| Crystal | Symmetry | System | experiment | Theory | Remark | Result |
|---|---|---|---|---|---|---|
| Zn3HgBeS5 | Imm2, orthorhombic | - | - | PBEsol | - | density ρ 4.881 g/cc; average nearest-neighbor distance 2.288 Å; a-axis length 3.754 Å; cell parameter along the b axis 3.754 Å; length of lattice vector c 27.34 Å; average S-site bond length (4 nearest neighbors) 2.327 Å |
| thallium arsenic selenide (Tl3AsSe3) | R3m, rhombohedral | - | volume = 28.50 Å³/atom (diffraction) | PET-OMAD-S (machine-learned potential) | - | V/N 27.8 A^3/atom |
| In2Co2Ir2FeMn | I222, orthorhombic | - | - | PBEsol+DMFT | - | largest long-lived d-shell local moment in the paramagnetic state 3.724 μB; largest instantaneous d-electron local moment 3.864 μB |
| B4P3Bi | I-42m, tetragonal | - | - | SOGGA11 | without LO-TO splitting | highest phonon wavenumber at q = 0 (without LO–TO splitting) 775 cm-1 |
| silane (SiH4) | I-43m, cubic | -2.4% (111) biaxial strain | - | HSE06+D3 | doubtful: two programs disagree under rVV10 | V/N 13.5 A^3/atom |
| Bi2Ca5O2 | P4/mmm, tetragonal | +1.2% (001) biaxial strain | - | HSE06 | - | V/N 24.7 A^3/atom |
| Co3FeGe | Cmcm, orthorhombic | - | - | PBEsol+DMFT | - | largest long-lived d-shell local moment in the paramagnetic state 2.518 μB; largest instantaneous d-electron local moment 2.731 μB |
| AuFeZr2 | Pmc2_1, orthorhombic | - | - | PBEsol | - | average DOS within approximately ±0.2 eV of the Fermi level 0.912 states/eV per atom |
| HfWO4 | P4/nbm, tetragonal | - | - | CHGNet 0.3.0 (machine-learned potential) | - | highest phonon frequency at q = 0 for the cell used in the calculation 635.8 cm-1 |
| TlPtSe | C2/m, monoclinic | - | - | PET-OMat-S (machine-learned potential) | - | V/N 27.3 A^3/atom |
| Ta3TiO8 | I-42m | - | - | r2SCAN+D3(BJ)-ATM | - | average DOS within approximately ±0.4 eV of the Fermi level 0.359 states/eV per atom; spin polarisation in the vicinity of the Fermi level 95.80 %; max. atomic spin moment ms 1.139 μB |
| HfNb3O8 | Pmmm, orthorhombic | +2% uniaxial deformation along [100] | - | vdW-DF-cx | - | computed bandgap 0.00 eV |
| GaIn3O | Pm-3m, cubic | - | - | PBEsol+SOC | - | average DOS within approximately ±0.2 eV of the Fermi level 0.573 states/eV per atom |
| cubic barium nickelate | - | in the SrNiO3 lattice | - | PBEsol | doubtful | magnetic moment per atom 0.24 μB/atom |
| Al3Cd7 | C2/m, monoclinic | - | - | PET-MAD-S 1.6 (machine-learned potential) | - | bulk modulus 64 GPa |
| GaAu6Pd | I4/mmm, tetragonal | - | - | PET-OMat-S (machine-learned potential) | - | C44 14.47 GPa; νH 0.448; vL (polycrystal) 3.031 km/s; transverse elastic wave velocity in the polycrystal 0.931 km/s; Debye temperature ΘD from the average sound velocity 122.0 K |
| Mo3RuIrPt | Amm2 | at 16 GPa | - | r2SCAN | - | V/N 14.2 A^3/atom |
| C10H4Cl5NO2S | P-1, triclinic | -1% uniaxial deformation along [001] | - | rev-vdW-DF2 | - | elastic strain energy 0.063 meV atom⁻¹; uniaxial tensile stress (negative in compression) -0.126 GPa |
| Pd4Co | I4/m, tetragonal | alternating spin-up and spin-down (101) planes | - | PBEsol | - | magnetic moment per atom 0.00 μB/atom |
| orthorhombic perovskite cadmium titanate | Pnma, orthorhombic | - | - | MACE-MPA-0 (machine-learned potential) | - | relative total energy (Pna21 phase taken as zero) 3.16 meV atom⁻¹ |
| NiAs-type AlAs | P63/mmc | +1% uniaxial strain along [0001] | - | GFN1-xTB (tight binding) | doubtful: it relaxed to a cell whose proportions differ from the given one's by over 8% | elastic strain energy 0.990 meV atom⁻¹; uniaxial tensile stress (negative in compression) 1.301 GPa |
| GaCr4Te4Se4 | F-43m, cubic | - | - | r2SCAN | - | computed bandgap 0.00 eV |
| double perovskite ReMgSr2O6 | - | - | - | r2SCAN | - | computed bandgap 0.00 eV |
| Sn3Pb3S4Se2 | P3m1, trigonal | -3% uniaxial deformation along [11-20] | - | r2SCAN | doubtful: the cells may differ in a second way, such as a distortion that only some of them made, so their differences needn't come from the stated change | a-axis length 4.263 Å; length of lattice vector c 20.97 Å; density ρ 6.557 g/cc; average nearest-neighbor distance 2.820 Å; shortest center-to-vertex distance in the Pb coordination polyhedron 2.840 Å; longest Pb–X distance (X = first-shell neighbor) 3.149 Å |
| Au2GeSe3 | Cmc2_1, orthorhombic | +1.5% (100) biaxial strain | - | r2SCAN+D3(BJ) | - | computed bandgap 1.04 eV |
| Al2Pd2AgNi | P3m1, trigonal | - | - | WC | - | computed bandgap 0.00 eV |
| Cu2Ga2S3Te | C2 | - | - | r2SCAN | - | V/N 20.6 A^3/atom |
| SnGe2 | C2221 | - | - | GFN1-xTB (tight binding) | doubtful: it relaxed to a cell whose proportions differ from the given one's by over 8% | bulk modulus 72 GPa |
| LaIrPdSb2 | P4/nmm | -1.5% uniaxial strain along [001] | - | r2SCAN | - | average DOS within approximately ±0.2 eV of the Fermi level 0.393 states/eV per atom; elastic strain energy 1.838 meV atom⁻¹; uniaxial tensile stress (negative in compression) -1.325 GPa |
| BiNiIrSrSb | P4/nmm, tetragonal | - | - | PET-OMat-S (machine-learned potential) | - | C44 32.86 GPa; νH 0.333; vL (polycrystal) 3.475 km/s; transverse elastic wave velocity in the polycrystal 1.740 km/s; Debye temperature ΘD from the average sound velocity 206.1 K |
| Bi2ThLi2 | P-3m1, trigonal | at 1 gigapascals | - | LDA+SOC | - | computed bandgap 0.00 eV |
| Al2Pt2La | P4/nmm, tetragonal | - | - | SevenNet-0 (machine-learned potential) | - | C44 17.31 GPa; νH 0.439; vL (polycrystal) 3.469 km/s; transverse elastic wave velocity in the polycrystal 1.141 km/s; Debye temperature ΘD from the average sound velocity 143.1 K |